Simulation summary

[LDA] AgBi2Au [Cmmm, No. 65], on the lattice of AgIn2Au: calculated VBM–CBM gap = 0.0 eV
[rev-vdW-DF2] Cd2Ga2O5 [P-3m1, No. 164], at 4 GPa: calculated VBM–CBM gap = 0.7 eV
[PBE0@PBE] Cd2SSe [P3m1, No. 156], +1.5% uniaxial strain along [11-20], other dimensions held: calculated VBM–CBM gap = 2.3 eV
[rSCAN] LiFeP [P4/nmm], -3% uniaxial strain along [001]: calculated VBM–CBM gap = 0.0 eV
[HSE06] Ge2BiSbTe5 [R3m, No. 160]: calculated VBM–CBM gap = 0.4 eV
[HSE06@PBE] NaLiNb2O6 [R3, No. 146], at 2 GPa: calculated VBM–CBM gap = 5.1 eV
[PBE0] tetragonal PbTiO3 [P4mm], +1% biaxial strain in the (110) plane: calculated VBM–CBM gap = 4.0 eV
[HSE06] 1T-platinum(IV) sulfide, on the lattice of PtSe2: calculated VBM–CBM gap = 0.7 eV; vs expt.: unstrained PtS2 (P-3m1): band gap = 0.95 eV (layer-type structure)
[PW91] InAlO3 [R-3c, No. 167], on the lattice of YAlO3: calculated VBM–CBM gap = 2.0 eV
[HSE06@PBE] BiSbSeTe2, sheet, +3% uniaxial strain along a shortest lattice vector: calculated VBM–CBM gap = 1.0 eV
[LDA] gallium monosulfide, sheet: calculated VBM–CBM gap = 2.4 eV
[PBEsol] GaAlO3 [R3, No. 146]: calculated VBM–CBM gap = 3.9 eV; vs expt.: GaAlO3 (alloy, R-3c): band gap = 6.45 eV (film, XPS energy-loss onset)
[optB88-vdW] titania [P6_222, No. 180], -2% biaxial strain in the (10-10) plane: calculated VBM–CBM gap = 3.4 eV; vs expt.: unstrained TiO2 (phase not stated): band gap = 2.9 eV
[PBEsol] HgCdSSe [R3m, No. 160]: calculated VBM–CBM gap = 0.0 eV
[PBE+D3(BJ)] Y2Bi2NCl [P3m1, No. 156]: calculated VBM–CBM gap = 0.0 eV
[PBE] HfSi4C5 [Cm, No. 8]: calculated VBM–CBM gap = 1.3 eV
[PBEsol] In2Al4N3As3 [Cm]: calculated VBM–CBM gap = 0.0 eV
[LDA] PtCuSn2 [Pnnm]: calculated VBM–CBM gap = 0.0 eV
[revPBE] V4HCl [P-1]: calculated VBM–CBM gap = 0.0 eV
[PBEsol] HfZrSi2O8 [Pm, No. 6], on the lattice of HfZrTi2O8: calculated VBM–CBM gap = 4.0 eV
[HSE06@PBE] CsHSO4 [P21/c]: calculated VBM–CBM gap = 7.2 eV
[HSE06] YAlO3 [R-3c]: calculated VBM–CBM gap = 6.8 eV
[PBEsol] VHf2Se6 [P-3m1, No. 164]: calculated VBM–CBM gap = 0.0 eV
[GW (G0W0 from PBE)] hafnium zirconate [Cmmm, No. 65]: calculated VBM–CBM gap = 5.1 eV
[revTPSS] thorium digermanide [I4_1/amd, No. 141], -0.75% biaxial strain in the (001) plane: calculated VBM–CBM gap = 0.0 eV
[PBE] Sr2PbSn3O9 [P4/mmm], at 4.5 GPa: calculated VBM–CBM gap = 0.9 eV
[GLLB-SC] MgZnSiGeO6 [R3, No. 146]: calculated VBM–CBM gap = 5.8 eV
[GW (G0W0 from PBE)] MgO [Fm-3m], -1.5% uniaxial strain along [111]: calculated VBM–CBM gap = 6.9 eV; vs expt.: unstrained MgO (Fm-3m): band gap = 7.83 eV
[PBE0@PBE] K2HgF2Cl2 [I4/mmm]: calculated VBM–CBM gap = 3.8 eV
[GW (G0W0 from PBEsol)] Sn3SiC4 [P-43m, No. 215]: calculated VBM–CBM gap = 2.2 eV
[HSE06+D3(BJ)] AsSbSTe2, sheet, +3.2% biaxial strain in its plane: calculated VBM–CBM gap = 1.1 eV
[GW (G0W0 from PBE)] K2MgF4 [I4/mmm]: calculated VBM–CBM gap = 10.5 eV